Co1 Ga1 Mo1 Rh1 [P4/nmm] ((1,1) superlattice) was studied in r²SCAN, where its magnetic moment equals 0.28 μB/atom.

PdPtSi [P4/mmm] (2 + 2 superlattice) was studied in PET-OMat-S (machine-learned potential), where its shear modulus (Hill average) equals 41.45 GPa, its Young's modulus (Hill average) equals 115.2 GPa, its Poisson's ratio (Hill average) equals 0.390, its longitudinal speed of sound in a polycrystal equals 4.446 km/s, its transverse speed of sound in a polycrystal equals 1.889 km/s and its elastic Debye temperature equals 253.9 K.

Within SevenNet-l3i5 (machine-learned potential), Ca2AuO3 [C2/m] is found to have an elastic Debye temperature of 336.3 K.

AgInSe2 [Pmn21] was studied in GGA-PBEsol, where its density of states within about 0.4 eV of the Fermi level equals 0.102 states/eV per atom.

Zr4CoPt [I422] was studied in PET-OMat-S (machine-learned potential), where its formation energy equals -0.51 eV/atom.

cubic KTaO$_3$ was studied in GGA-PBEsol, where its electron effective mass equals 0.39 m_e. In experiments on it, the electron mass is 0.8 m_e (perovskite, density-of-states, Seebeck coefficient).

Co1 Ta2 [I4/mcm] was studied in GGA-PBEsol (remark: doubtful: two programs disagree under PBEsol), where its refractive index at 589 nm equals 3.728, its extinction coefficient at 589 nm equals 3.996 and its extinction coefficient at 193 nm equals 2.751.

Within PET-OMat-S (machine-learned potential), Al1 Au2 Hf4 In1 [P4/nmm] ((2,2) superlattice) is found to have a formation energy of -0.34 eV/atom.

CsCl-type MnRh was studied in SCAN+rVV10, where its density of states within about 0.4 eV of the Fermi level equals 0.771 states/eV per atom, its spin polarisation near the Fermi level equals 68.32 % and its largest spin moment on one atom equals 3.700 μB. Experimentally, MnRh (tetragonal CuAu (L1_0) type, P4/mmm) has an ordered moment of 2.3 μB (for Mn, 77 K, neutron diffraction).

Cs1 P1 Rb1 Sb1 Zn2 [P3m1] ((1,1) superlattice) was studied in GGA-PBEsol, where its volume equals 30.3 Å³/atom.

Within GGA-PBEsol, SnPbBiSbO4Cl2 [Amm2] (1 + 1 superlattice) is found to have a volume of 18.4 Å³/atom.

Within MN12-SX, Mg2 Si1 [Fm$\bar{3}$m] is found to have a theoretical band gap of 0.59 eV. In experiments on Mg2 Si1 (Fm-3m), the band gap is 0.77 eV (antifluorite, 0 K, indirect).

reidite (ZrSiO$_4$) was studied in GGA-PBEsol, where its volume equals 9.8 Å³/atom. As measured, ZrSiO4 (I41/a) has a volume of 10.09 Å³/atom (diffraction).

Within GGA-PBEsol, Ce1 S2 [Fm$\bar{3}$m] is found to have a formation energy of -1.80 eV/atom. When Ce1 S2 (phase not stated) is measured, the formation enthalpy is -146.3 kcal/mol (298 K).

Within HISS, Cd1 Nb2 Zr1 [P4$_2$/mmc] is found to have a volume of 19.4 Å³/atom.

Ge1 Ir2 P2 Si1 [Pm] ((2,2) superlattice) was studied in PET-OMAD-S (machine-learned potential), where its bulk modulus equals 184 GPa.